First-principles data

* RhCu5 (P4/mmm, No. 123): LDA computed energy band gap 0.00 eV
* Ga4In2PSb5 (P3m1, No. 156), under biaxial strain of -1.2% in the (11-20) plane: r2SCAN computed energy band gap 0.00 eV
* Ga2TeSe (R3m), +3% biaxial strain in the (0001) plane: HSE06+D3 computed energy band gap 0.81 eV; vs experiment: GaTe0.5Se0.5 (alloy, monoclinic, C2/m): band gap 1.8 eV (nanostructure, photoluminescence)
* In3AlAs4 (R3m), on the lattice of In3AlP4: HSE06 computed energy band gap 1.41 eV